{"formula": "Hf₃SiO₈", "sg": "P2/m", "xc": "SevenNet-0 (machine-learned potential)", "V/N [A^3/atom]": 11.5}
{"formula": "PtS2", "sg": "Fd-3m", "xc": "PBEsol", "V/N [A^3/atom]": 20.3, "measured": "PtS2 (P-3m1): volume = 18.26 Å³/atom (diffraction)"}